CBrN (No. 160), on the lattice of CIN
functional: DFT (LDA)
Hill shear modulus: 3.09 GPa
Young's modulus (Voigt–Reuss–Hill average): 7.25 GPa
C11: 2.39 GPa
C12: 0.46 GPa
C13: -1.02 GPa

Ti3O (P-31c)
functional: DFT-PBEsol
volume: 13.2 Å3/atom
experimental value: volume 13.72 Å³/atom (diffraction)

Hf3NbO8 (No. 65), -1% uniaxial strain along [001]
functional: MACE-MPA-0 (machine-learned potential)
volume: 10.8 Å3/atom

C6H10N4O (P-1), at 1 GPa
functional: rVV10
remark: doubtful: the cell isn't fully relaxed
conduction-band effective mass: 2.70 mₑ

CuFe8Pt (No. 65)
functional: PET-OMat-S (machine-learned potential)
volume: 12.2 Å3/atom

Cs2SiS3 (No. 12)
functional: PET-OMat-S (machine-learned potential)
volume: 35.1 Å3/atom

Rb2CaMgSb2 (No. 115)
functional: PET-OMat-S+D3(BJ) (machine-learned potential)
Hill shear modulus: 11.51 GPa
Young's modulus (Voigt–Reuss–Hill average): 29.31 GPa
C11: 42.28 GPa
C12: 9.79 GPa
C13: 13.94 GPa
C33: 34.75 GPa

CsCdZn3As3 (Pmm2)
functional: hybrid DFT (HSE06)
calculated band gap: 0.69 eV

3R-molybdenum(IV) selenide
functional: DFT (r2SCAN)
calculated lowest direct bandgap: 1.567 eV
experimental value: MoSe2 (P63/mmc): smallest direct gap 1.55 eV (single crystal, 300 K, A exciton transition energy, exciton binding not added, piezoreflectance)

SrCuZnGe2 (No. 119)
functional: hybrid DFT (HSE06)
C33: 131.5 GPa
C44: 56.69 GPa
VRH Poisson's ratio: 0.206
longitudinal wave velocity of the polycrystalline aggregate: 4.669 km/s
polycrystalline shear wave velocity: 2.840 km/s
Debye temperature from elastic constants: 347.1 K

Au4Ga3Pb3 (P3m1)
functional: DFT (r2SCAN)
calculated band gap: 0.00 eV

Fe4Co2SiGe (P-4m2), +2.25% shear strain between [001] and [100]
functional: optPBE-vdW
mean density of states in a window of roughly ±0.2 eV centred on EF: 0.423 states/eV per atom
spin polarisation near the Fermi level: 43.48 %
maximum local spin moment: 2.648 μB

ordered InTe0.5S0.5 (No. 123)
functional: DFT (r2SCAN)
mean density of states in a window of roughly ±0.2 eV centred on EF: 0.352 states/eV per atom
avg. Fermi velocity vF: 9.229 10⁵ m/s

Zr3GeP (No. 8), Cm order with 50% unlike pairs
functional: DFT (r2SCAN)
volume: 20.2 Å3/atom

LaNiO2 (P4/mmm), at 10 GPa
functional: PBEsol+U
volume: 12.0 Å3/atom

hafnium(II) oxide (No. 189)
functional: r2SCAN-L
calculated band gap: 0.00 eV

SrMgO2 (Cmcm)
functional: DFT (r2SCAN)
volume: 13.9 Å3/atom

Pb3SnZnTe5 (No. 160)
functional: DFT-PBEsol
mass density: 7.831 g cm⁻³
mean nearest-neighbour distance: 3.094 Å
lattice constant a: 4.420 Å
unit-cell parameter c: 54.29 Å
average of the 6 shortest interatomic distances from the Zn site: 2.936 Å

ordered Ba0.5Ca0.5AgAs (No. 164), +0.75% uniaxial strain along [11-20]
functional: GW (G0W0 from HSE06)
calculated lowest direct bandgap: 0.461 eV

hydrogen chloride (No. 62), at 6 GPa
functional: HSEsol
calculated band gap: 6.68 eV

Be3HgZn3Te7 (No. 160)
functional: DFT-PBEsol
remark: doubtful
conduction-band effective mass: 0.12 mₑ

rutile vanadium(IV) oxide (No. 136), -3% uniaxial strain along [110]
functional: BEEF-vdW
net magnetization: 0.33 Bohr magnetons per atom

Ta2RhAuCo2Cd2 (No. 115)
functional: PBEsol+DMFT
largest long-lived d-shell local moment in the paramagnetic state: 0.803 μB
maximum short-time (τ = 0) d-shell moment: 1.544 μB
mass enhancement factor: 1.908

ScZrNi4Al2 (No. 187)
functional: RPA@r2SCAN
formation energy per atom: -0.57 eV/atom

Ni2Ag2In5Bi (No. 156), -1.5% biaxial strain in the (0001) plane
functional: r2SCAN+rVV10
mean density of states in a window of roughly ±0.2 eV centred on EF: 0.452 states/eV per atom
average in-plane stress (tensile positive): -1.896 GPa

Ge8H26Al2N4 (No. 2)
functional: rSCAN
calculated lowest direct bandgap: 3.804 eV

SrCrS2 (No. 129), on the lattice of BaCrS2
functional: DFT (LDA)
mean density of states in a window of roughly ±0.2 eV centred on EF: 0.294 states/eV per atom
spin polarisation near the Fermi level: 4.88 %
maximum local spin moment: 2.881 μB

FePd4Pt4 (No. 12)
functional: DFT (r2SCAN)
volume: 14.8 Å3/atom

C16H4Cl4N4 (No. 2), at 1.5 GPa
functional: CHGNet 0.3.0+D3(BJ) (machine-learned potential)
remark: doubtful: it relaxed to a cell whose proportions differ from the given one's by over 8%
volume: 10.8 Å3/atom
experimental value: C16H4Cl4N4 (P-1) at ambient pressure: volume 12.89 Å³/atom (296 K, diffraction)

CoHgF2 (No. 166), spins up-up-down-down
functional: DFT-PBEsol
mean density of states in a window of roughly ±0.4 eV centred on EF: 0.835 states/eV per atom
maximum local spin moment: 2.476 μB

ordered Cd0.2Hg0.4Zn0.4S (No. 160)
functional: MACE-MPA-0+D3(BJ) (machine-learned potential)
volume: 23.1 Å3/atom

ordered InP0.25As0.25Sb0.5 (No. 25)
functional: DFT (r2SCAN)
volume: 31.0 Å3/atom